Simulation summary

Compound  Symmetry  Case  Theory  Remark  Volume [Å³/atom]  experiment
monoclinic Ag₇Ni  C2/m  -  DFT-PBEsol  -  15.9  -
tetragonal Ca₂NiAsO₆  I4/m  -  PBE+U  -  11.2  -
tetragonal ZrTiO₄  I4₁md  at p = 12 GPa  revTPSS  -  11.2  -
tetragonal Cd₂CoPtN  P4/mmm  -  hybrid DFT (HSE06)  -  15.2  -
tetragonal FeRhAg  P4/nmm  -  MACE-MPA-0 (machine-learned potential)  not the ground state  14.9  -
tetragonal SnMgS₂  I4̄2d  -  hybrid DFT (HSE06)  -  27.8  -
cubic HfFeCu₄  F4̄3m  -  mBEEF  -  13.1  -
monoclinic Y₆GeTe₃Se₂  C2/m  -  HISS  -  26.7  -
hexagonal Y₆NiGe₂  P6̄2m  -  DFT (r2SCAN)  -  25.1  -
monoclinic PtNiSi₂  Pm  -  DFT (r2SCAN)  -  13.5  -
tetragonal Y₆In₂CN  P4/mmm  -  DFT-PBEsol  -  22.3  -
monoclinic Sn₃Hg₃Se₂Te₄  Cm  -  DFT (r2SCAN)  -  28.8  -
trigonal BaYO₆I  P312  -  SevenNet-0 (machine-learned potential)  -  17.4  -
antifluorite Li₂S  Fm3̄m  -  PBEsol+D3  -  14.8  volume 15.62 Å³/atom (diffraction)
orthorhombic Nb₆Pd₃Au  Amm2  -  PET-OMat-S (machine-learned potential)  -  17.3  -
α-CdP₂  -  +1% (100) biaxial strain  PET-MAD-S 1.6 (machine-learned potential)  -  23.6  unstrained CdP2 (Pna21): volume 23.07 Å³/atom (diffraction)